Calculated properties

Task: estimate the PET-OMAD-S (machine-learned potential) result for Pb5S3Se2 in R-3m (+4.5% biaxial strain in the (0001) plane).
Answer: volume per atom 27.5 Å³/atom

Task: estimate the PET-OMAD-S (machine-learned potential) result for silver (Ag) (+2.4% [110] uniaxial strain).
Answer: volume per atom 16.7 Å³/atom
Experimentally, unstrained Ag (Fm-3m) has a volume of 17.05 Å³/atom (293 K, diffraction).

Q: What does SevenNet-0 (machine-learned potential) give for hexagonal Zr12MnCoTe4 in P-62m?
A: The volume per atom is 21.5 Å³/atom.

Q: What does GGA-PBEsol give for Ba2ScNbO6 in P4/mmm?
A: The volume per atom is 13.8 Å³/atom.

Q: What does rVV10 give for hexagonal PbGe in P63mc ((11-20) in-plane biaxial strain of +0.75%)?
A: The volume per atom is 34.8 Å³/atom.

Q: What does GGA-PBEsol give for monoclinic ordered Ta0.5Nb0.5WS4 in Pm?
A: The volume per atom is 17.7 Å³/atom.

Task: estimate the GGA-PBEsol result for tetragonal ZrVC2 in P4/mmm.
Answer: volume per atom 10.8 Å³/atom

Task: estimate the PET-OMat-S (machine-learned potential) result for monoclinic HfTi2N3 in C2/m (chemically ordered, C2/m).
Answer: volume per atom 10.4 Å³/atom